DFT results

Calculations on CaAlSiO4F in C2/c with r²SCAN yield an elastic constant C46 of 20.2 GPa.
Calculations on NiSn2F6 in P-3 with HSE yield a theoretical band gap Eg of 4.71 eV.
Calculations on C14H18Ag2I4N2 in P-1 with r2SCAN+rVV10 yield an effective mass of electrons at an angle of 10° to the normal of the (100) plane of 2.0 m_e, an electron effective mass me* (12° off the b-axis) of 6.3 m_e and an effective electron mass at 13° to the ab-plane normal of 15 m_e.
Calculations on CrVSe4 in P-6m2 with r2SCAN+rVV10 yield a volume of 20.4 Å^3/atom.
With r²SCAN, we obtain for Sc4Rh12P in Im-3m a C_abs/V of a small sphere in water (400–700 nm) of 13 μm²/μm³ and a C_abs/V of a small sphere in water (700–1350 nm) of 4.2 μm²/μm³.
With r²SCAN, we obtain for AuInF6 in P41212 an energy separation ΔE to the next valence band of 0.00 eV.
Calculations on Sr2CuIn in Amm2 with r²SCAN yield a Fermi-level density of states of 0.78 per eV per atom.
With r2SCAN+rVV10, we obtain for Ca2Y4Sb3N2 in I4/mmm a Bader partial charge averaged over Ca sites of 1.43 e, a Bader partial charge averaged over Y sites of 1.74 e, a Bader partial charge averaged over Sb sites of -1.97 e and a Bader partial charge averaged over N sites of -1.95 e.
With r2SCAN+rVV10, we obtain for TlBaVSe4 in P21/m a zz component of the Tl electric-field-gradient tensor in its principal axis system of 2.10 ×10²¹ V/m², an EFG asymmetry (Tl) of 0.03, a zz component of the Ba electric-field-gradient tensor in its principal axis system of -5.76 ×10²¹ V/m², an EFG asymmetry (Ba) of 0.73, a size of the Ba NMR quadrupolar coupling CQ of 32.9 MHz and a maximum barium nuclear quadrupole resonance (NQR) frequency of 17.8 MHz.
Calculations on BaSrAg in Pbca with r²SCAN yield a size of the Sr NMR quadrupolar coupling CQ of 16.4 MHz, a maximum strontium nuclear quadrupole resonance (NQR) frequency of 2.68 MHz, a zz component of the Ag electric-field-gradient tensor in its principal axis system of -2.05 ×10²¹ V/m² and an EFG asymmetry (Ag) of 0.94.
With r²SCAN, we obtain for CoAu2Zn5 in I4/mmm a volume of 14.3 Å^3/atom.
With r2SCAN+rVV10, we obtain for BaCaSb4 in Pm an elastic constant C44 of 24.3 GPa, an elastic constant C55 of 17.2 GPa, an elastic constant C66 of 30.6 GPa, an elastic constant C15 of 6.6 GPa, an elastic constant C25 of -5.6 GPa and an elastic constant C35 of 5.4 GPa.
With r²SCAN, we obtain for La4P3O4 in Amm2 a R at λ = 450 nm of 26 %, a R at λ = 550 nm of 22 %, a R at λ = 633 nm of 18 % and a R at λ = 650 nm of 21 %.
Calculations on Rb2MoSe3 in C2/m with r2SCAN+rVV10 yield a volume of 34.0 Å^3/atom.
Calculations on ScZn17Al in R3m with r²SCAN yield an unscreened free-electron (Drude) plasma energy of 4.61 eV, a lowest plasmon energy of 12.48 eV, a −ε′/ε″ (633 nm) of 0.30, a total solar absorptance of an opaque surface of 27 %, a VLT (10 nm film) of 10 % and a width of the hyperbolic frequency range of 0.00 eV.
With r²SCAN, we obtain for Pd5Pt5Al2 in C2/m a bulk modulus of 213 GPa.
With r²SCAN, we obtain for YHf4Rh5 in P4/mmm a N(EF) with SOC of 0.65 per eV per atom and a cohesive energy per atom with spin-orbit coupling (SOC) of 6.36 eV atom⁻¹.
With r²SCAN, we obtain for HfGa3 in Pm-3m a volume of 16.8 Å^3/atom. Experiment gives HfGa3 (I4/mmm) a volume of 17.01 Å³/atom (diffraction).
With r²SCAN, we obtain for Y3ZnIn3 in C2/m a formation enthalpy of -0.58 eV atom⁻¹.
Calculations on Sr2ZnF6 in P21/c with r²SCAN yield an electron DOS mass mde of 0.54 m_e, an effective density of states in the conduction band at 300 K of 1e+19 per cm³, an energy separation between the two lowest conduction bands of 2.07 eV, a hole effective mass mh* of 23 m_e, a density-of-states mass md* for holes of 17 m_e and a Nv at 300 K of 1.7e+21 per cm³.
With r2SCAN+rVV10, we obtain for C9H17NO4 in P21 an E above hull of 156 meV atom⁻¹, a cohesive energy per atom of 4.41 eV atom⁻¹ and a mass density of 1.42 g/cm3.
Calculations on Mg5Rh4Pd in P4/mmm with r²SCAN yield a Fermi-level density of states of 0.39 per eV per atom.
Calculations on BaPo(BO3)2 in R-3 with r²SCAN yield a minimum boron–oxygen bond distance d_min of 1.38 Å, a minimum polonium–oxygen bond distance d_min of 2.24 Å and a minimum barium–oxygen bond distance d_min of 2.72 Å.
Calculations on Pd3Se in Cmcm with r²SCAN yield a Pd-4d N(EF) per eV per Pd atom of 0.38 and a Se-4p N(EF) per eV per Se atom of 0.46.
Calculations on La8CuMn7O24 in Pm-3m with r2SCAN+U yield a volume dependence of the magnetic moment, ∂ln m/∂ln V of 0.32 and a modulus of hydrostatic compression of 189 GPa.
Calculations on Sr2Ag4In3Sn in P-4m2 with r²SCAN yield a minimum silver–indium bond distance d_min of 2.73 Å, a minimum silver–tin bond distance d_min of 2.84 Å and a minimum strontium–silver bond distance d_min of 3.59 Å.
Calculations on Mg3MnN4 in Pmn21 with r²SCAN yield an elastic constant C44 of 58.2 GPa, an elastic constant C55 of 59.9 GPa and an elastic constant C66 of 48.4 GPa.
Calculations on Li2TaO3 in Fddd with r²SCAN yield a theoretical V(∂Eg^dir/∂V) of 2.87 eV and a modulus of hydrostatic compression of 119 GPa.
With r²SCAN, we obtain for Eu5Nb4O15 in P-3m1 a Eu-5d N(EF) per eV per Eu atom of 0.011, a Eu-4f N(EF) per eV per Eu atom of 1.92, a Nb-4d N(EF) per eV per Nb atom of 0.051 and an O-2p N(EF) per eV per O atom of 0.010.
With r²SCAN, we obtain for Nb2RhTe4 in C2/m a shear modulus μ of 43.5 GPa, an E of 111 GPa, a Poisson's ratio σ of 0.28, a mass density of 8.13 g/cm3, a modulus of hydrostatic compression of 83.3 GPa and a universal anisotropy index A^U of 0.33.
Calculations on Ra2Cu(PO4)2 in C2/m with r2SCAN shifted to the HSE06 gap yield an optical absorption edge at 1 μm⁻¹ (direct transitions only) of 4.18 eV, a theoretical blueshift of the absorption onset from the bandgap of 0.03 eV, an optical absorption edge at 10 μm⁻¹ (direct transitions only) of 4.18 eV, a direct optical absorption coefficient α at λ = 589 nm of 0.00 per μm and an ideal solar cell efficiency for a 0.5 μm thick absorber with direct absorption only of 0.0 %.
Calculations on NaCd2AlS4 in I-42m with r2SCAN with spin–orbit coupling yield a SOC-induced valence-band spin splitting of 0.00 meV and a spin splitting of the conduction band of 0.00 meV.